{"formula": "fluorite TiO2", "sg": "Fm-3m", "xc": "GFN1-xTB (tight binding)", "total energy with respect to the Pbcn structure [meV per atom]": 407.1}
{"formula": "PdFePtNi9", "sg": "P4mm", "xc": "PBEsol", "magnetization M [μ_B/atom]": 0.78}
{"formula": "rhombohedral BN", "xc": "PBEsol0", "computed minimum vertical band gap [eV]": 6.735, "experimental value": "BN (hexagonal (h-BN), P63/mmc): smallest direct gap 6.4 eV (film, 300 K, photocurrent spectroscopy)"}
{"formula": "trigonal GeSi4C5", "sg": "P3m1", "xc": "GFN1-xTB (tight binding)", "volume per atom [Å³/atom]": 11.5}
{"formula": "rhombohedral GaAlAsSb", "sg": "R3m", "case": "+6.75% shear deformation between [0001] and [1-100]", "xc": "PBEsol", "energy difference ΔE with respect to the unstrained lattice [meV per atom]": 10.28, "shear stress [GPa]": 1.841}
{"formula": "orthorhombic MgCoO2", "sg": "Pmc2_1", "xc": "rigid-ion Morse (force field)", "remark": "not the ground state", "incompressibility [GPa]": 117}
{"formula": "Ni", "xc": "PBE", "volume per atom [Å³/atom]": 10.9, "experimental value": "volume 10.94 Å³/atom (diffraction)"}
{"formula": "rhombohedral Li3ZnSn", "sg": "R3m", "case": "+2.4% axial strain in the [0001] direction", "xc": "PBE", "volume per atom [Å³/atom]": 17.4}
{"formula": "orthorhombic Ba4AlSn3", "sg": "Pmm2", "xc": "PET-MAD-S 1.6 (machine-learned potential)", "formation energy per atom [eV atom⁻¹]": -0.72}
{"formula": "cubic KSnF3", "sg": "Pm-3m", "xc": "WC", "computed band gap Eg [eV]": 1.51}
{"formula": "trigonal Cr2NbMoN4", "sg": "P3m1", "case": "+0.5% equibiaxial strain in (0001)", "xc": "PBEsol", "lattice constant a [Å]": 2.796, "unit-cell parameter c [Å]": 10.79, "density ρ [g cm⁻³]": 7.931, "mean nearest-neighbor separation [Å]": 2.077, "distance from chromium to the closest atom in its first coordination shell [Å]": 2.027, "maximum distance from Cr to its first-shell neighbors [Å]": 2.071}
{"formula": "rhombohedral Sc3Al2N5", "sg": "R-3m", "case": "(0001) biaxial strain, ε∥ = +2.4%, ε⊥ = 0", "xc": "PBE", "electron band mass [m0]": 0.36}